DFT results

Within PBEsol, cubic intermetallic IrPt3 (space group No. 221) is found to have a density of 21.90 g/cm³, a mean distance to the nearest neighbour of 2.752 Å, a lattice constant a of 3.892 Å, a mean distance from Pt to its 12 nearest neighbours of 2.752 Å and a mean distance from Ir to its 12 nearest neighbours of 2.752 Å.

Within MACE-MPA-0 (machine-learned potential), orthorhombic W2NbVO8 (tungsten niobium vanadium oxide) (space group No. 35) (remark: doubtful: it relaxed to a cell whose proportions differ from the given one's by over 8%) is found to have a shear modulus (Hill average) of 64.67 GPa, a Young's modulus (Hill average) of 173.8 GPa, a highest zone-centre vibration of the computed cell of 712.8 cm⁻¹, a Poisson's ratio (Hill average) of 0.344, a longitudinal speed of sound in a polycrystal of 6.057 km/s and a transverse speed of sound in a polycrystal of 2.956 km/s.

Th2CeO6 (space group Immm) was studied in PBEsol, where its lattice constant a equals 3.897 Å, its lattice constant b equals 5.506 Å and its lattice constant c equals 11.67 Å.

Measurements on BN (P-6m2) find an optical gap of 5.83 eV (film, 1 layer, UV-vis absorption). An ultrathin sheet of hexagonal boron nitride (space group No. 187) (1 layer) was studied in non-SCC DFTB+LJ (tight binding), where its calculated band gap equals 3.93 eV.

orthorhombic BaSrPt2Sb6 (barium strontium platinum antimonide) (space group No. 38) was studied in PBEsol (remark: doubtful: it includes the strain energy of another functional's geometry), where its energy of mixing from BaPtSb3 and SrPtSb3 in the I4mm structure equals 1.532 meV/atom.

Within PBE+D3(BJ), an ultrathin sheet of orthorhombic Cu2TeS2Se2 (space group No. 42) (1 layer) is found to have a cleavage energy of 0.34 J/m2.

Within SevenNet-0 (machine-learned potential), tetragonal intermetallic FeCo4 (space group No. 139) (remark: without LO-TO splitting) is found to have a highest zone-center phonon of 313 cm-1.

Within PBE, a (0001) slab of zirconium (about 8 Å thick) is found to have a work function of 3.42 eV.

orthorhombic Cs4PF(100) (space group No. 31) (5.7 Å film) was studied in WC (remark: doubtful: the gap is so narrow that the bands may be crossed or inverted), where its calculated smallest direct gap equals 0.089 eV.

cubic lithia(111) (space group No. 225) (10.5 Å film) was studied in HSE06@PBE, where its electron affinity equals 0.89 eV.

Within PBE, hexagonal BaSrTi2Te6 (barium strontium titanium telluride) (space group No. 187) is found to have a calculated band gap of 0.00 eV.

zinc-blende tin carbide was studied in HSE06+D3(BJ), where its calculated band gap equals 1.68 eV.